DFT results

According to HSE, CuFeIr6 (P4/mmm) has a DOS near EF (about ±0.2 eV) of 0.637 states/eV per atom, a spin polarization near EF of -22.10 % and a highest spin moment of any atom of 3.609 Bohr magnetons.

According to GGA-PBEsol, MoNbW3 (Fmm2) (+3% strain along the [010] axis, no transverse cell relaxation) has a DOS near EF (about ±0.2 eV) of 0.462 states/eV per atom and a longitudinal stress in uniaxial tension (+) or compression (−) of 12.14 GPa.

According to LDA, MnPtCu2 (P4/mmm) has a lowest zone-centre optic mode frequency (negative when imaginary) of 139.8 cm-1.

At the r²SCAN level, B4CrNb4Os (P4/m) shows an elastic tensor component C33 of 411.9 GPa, an elastic tensor component C44 of 228.3 GPa, a Poisson's ratio (Voigt–Reuss–Hill average) of 0.237, a polycrystalline longitudinal elastic wave velocity vl of 7.526 km s⁻¹, a speed of sound (shear waves, polycrystal) of 4.418 km s⁻¹ and a Debye temperature from elastic constants of 643.3 K.

At the PET-OMat-S (machine-learned potential) level, BiO3V (Pm-3m) (remark: not the ground state) shows a volume of 12.3 Å3/atom.

At the GGA-PBEsol level, Fe5PdPt6 (Immm) shows a magnetic moment per atom of 1.42 μB/atom.

At the GGA-PBEsol level, Au2CdS4Si (Pmn21) shows a volume of 21.5 Å3/atom.

According to MACE-MPA-0 (machine-learned potential), CaWO4 (I41/a) has a volume of 13.7 Å3/atom. In the lab, it shows a volume of 13.03 Å³/atom (diffraction).

At the PBE+U level, Li2Mn2O6Sn (Cmce) shows a magnetic moment per atom of 0.00 μB/atom.

At the GGA-PBEsol level, Ac2Br2SeTe (P-3m1) shows a lowest zone-centre optic mode frequency (negative when imaginary) of 46.12 cm-1.

According to r²SCAN, a sheet of TiSn2Se6 (+4% biaxial strain in its plane) has a strain-induced change in total energy of 29.87 meV per atom and a mean in-plane 2D stress (positive = tensile) of 2.713 N/m.

According to r²SCAN, AlCu2Ti (P4/mmm) has a magnetic moment per atom of 0.24 μB/atom.